1. InGa3P4 (space group Pm), at 6 GPa: DFT-r2SCAN theoretical smallest direct gap 1.561 eV
2. Cs2KZrOH5 (space group I4mm): GLLB-SC theoretical smallest direct gap 5.040 eV
3. CsCaP (space group P$\bar{6}$2m, hexagonal): TASK theoretical smallest direct gap 1.129 eV
4. hafnium tungstate (HfW$_2$O$_8$) (space group P$\bar{3}$m1, trigonal), +0.8% biaxial strain in the (0001) plane: r²SCAN+D3(BJ) theoretical smallest direct gap 4.312 eV
5. ordered Sc$_{0.25}$Ga$_{0.25}$Al$_{0.5}$N (space group Cm, monoclinic), -3% uniaxial strain along [001]: DD-RSH-CAM theoretical smallest direct gap 5.189 eV
6. w-BN (space group P63mc), +2.4% uniaxial strain along [11-20], other dimensions held: DFT-HSE06 theoretical smallest direct gap 9.616 eV; vs measured: BN (hexagonal (h-BN), P63/mmc): smallest direct gap 6.4 eV (film, 300 K, photocurrent spectroscopy)
7. magnesium hexafluorostannate (MgSnF$_6$) (space group P312, trigonal): DFT-HSE06 theoretical smallest direct gap 7.692 eV
8. beryllium oxide (BeO) (space group F$\bar{4}$3m, cubic), -3% biaxial strain in the (001) plane: DFT-PBEsol theoretical smallest direct gap 7.677 eV; vs measured: unstrained BeO (wurtzite, P63mc): band gap 10.6 eV
9. SnSi$_5$C$_6$ (space group Pmm2, orthorhombic): DD-PBE0 theoretical smallest direct gap 1.795 eV
10. In2GaAl2As5 (space group I-4m2): DD-r²SCANH+SOC theoretical smallest direct gap 1.335 eV
11. Li$_2$HgSiSe$_2$Te$_2$ (space group Fmm2, orthorhombic), +2.4% shear strain between [010] and [100]: DSH+SOC theoretical smallest direct gap 1.617 eV
12. LaCN$_2$I (space group P2$_1$/m, monoclinic): DFT-HSE06 theoretical smallest direct gap 3.174 eV
13. K3NaO2 (space group P-4m2): DFT-HSE06 theoretical smallest direct gap 3.076 eV
14. ordered Mg$_{0.25}$Zn$_{0.75}$O (space group Pmm2, orthorhombic): PBEsol+U theoretical smallest direct gap 1.934 eV; vs measured: Mg0.25Zn0.75O (alloy, wurtzite, P63mc): band gap 3.8 eV (film, 300 K, optical absorption)
15. Cd2Zn4SeS5 (space group P1), +1% uniaxial strain along [001]: DD-RSH-CAM theoretical smallest direct gap 3.212 eV
16. CsCl-type RbI (space group Pm-3m): DFT-HSE06 theoretical smallest direct gap 4.748 eV; vs measured: RbI (rocksalt, Fm-3m): band gap 6.1 eV
17. ordered SrS$_{0.2}$Se$_{0.8}$ (space group I4/mmm, tetragonal): DFT-HSE06 theoretical smallest direct gap 3.173 eV
18. Cs3HF2 (space group P-3m1): TPSSh theoretical smallest direct gap 4.674 eV
19. NaIrS$_2$ (space group R$\bar{3}$m, rhombohedral): GW (G0W0 from r²SCAN) theoretical smallest direct gap 2.046 eV
20. aluminum antimonide (AlSb) (space group F$\bar{4}$3m, cubic): DFT-HSE06 theoretical smallest direct gap 2.264 eV; vs measured: smallest direct gap 2.3 eV (300 K)
21. ordered In$_{0.8}$Ga$_{0.2}$P$_{0.6}$As$_{0.4}$ (space group R3m, rhombohedral), +1.5% uniaxial strain along [11-20]: DFT-r2SCAN theoretical smallest direct gap 0.258 eV
22. AgZnSbO$_4$ (space group I$\bar{4}$, tetragonal): DD-r²SCANH theoretical smallest direct gap 3.621 eV
23. SnTiO$_3$ (space group P2$_1$/m, monoclinic), +2.4% biaxial strain in the (010) plane, other dimensions held: DFT-HSE06 theoretical smallest direct gap 3.339 eV
24. ordered Hg$_{0.25}$Zn$_{0.75}$Se (space group P3m1, trigonal): DFT-PBEsol theoretical smallest direct gap 0.201 eV
25. ordered In$_{0.5}$Ga$_{0.5}$P$_{0.5}$As$_{0.5}$ (space group P3m1, trigonal), on the lattice of InAlPAs: DFT-HSE06 theoretical smallest direct gap 1.098 eV
26. KRbMg2As2 (space group P4mm): DFT (LDA) theoretical smallest direct gap 1.247 eV
27. Ca2PtSe (space group P4/mmm): WC theoretical smallest direct gap 1.012 eV
28. BiOI (space group C2/m): r²SCAN+D3(BJ) theoretical smallest direct gap 1.786 eV; vs measured: BiOI (P4/nmm): smallest direct gap 1.94 eV (298 K, optical absorption)
29. ZnAl$_2$SnAs$_4$ (space group I$\bar{4}$2m, tetragonal): DFT (LDA) theoretical smallest direct gap 0.631 eV
30. zirconium disulfide (ZrS$_2$) (space group C2/m, monoclinic): DFT-HSE06 theoretical smallest direct gap 1.934 eV
31. K$_2$TlInBr$_4$ (space group P2/m, monoclinic): GW (G0W0 from r²SCAN) theoretical smallest direct gap 4.635 eV
32. LiScSTe (space group Cc, monoclinic): vdW-DF3-opt1 theoretical smallest direct gap 1.965 eV